DFT results

1. YScGaN3 (yttrium scandium gallium nitride) (#44), fixed YScInN3 cell: DFT-PBEsol theoretical smallest valence-to-conduction band gap at the same k-point 1.361 eV
2. MgSnZn2O4 (magnesium tin zinc oxide) (#111): TPSS theoretical smallest valence-to-conduction band gap at the same k-point 0.968 eV
3. WMoS4 (P-3m1), +1.5% biaxial strain in the (0001) plane, other dimensions held: GFN1-xTB (tight binding) theoretical smallest valence-to-conduction band gap at the same k-point 0.808 eV; vs measured: unstrained WMoS4 (alloy, P63/mmc): smallest direct gap = 1.85 eV (photoluminescence)
4. 3C-SiC: DFT-PBEsol theoretical smallest valence-to-conduction band gap at the same k-point 4.444 eV; vs measured: smallest direct gap = 6.0 eV (cubic, 300 K)
5. ordered Ge0.5Si0.5O2 (#4), (001) biaxial strain, ε = +2%: HSE06@PBE theoretical smallest valence-to-conduction band gap at the same k-point 6.238 eV
6. ZnSiO3 (C2/m), at 6 GPa: HSE06@PBE theoretical smallest valence-to-conduction band gap at the same k-point 4.636 eV
7. BiVSe4 (bismuth vanadium selenide) (#63), fixed BiPSe4 cell: DFT-PBE (remark: doubtful: the gap is so narrow that the bands may be crossed or inverted) theoretical smallest valence-to-conduction band gap at the same k-point 0.487 eV
8. Ba1 K1 Nb1 O6 Zr1 (#216), (001) biaxial strain, ε = +0.8%: HSE06@PBE theoretical smallest valence-to-conduction band gap at the same k-point 4.170 eV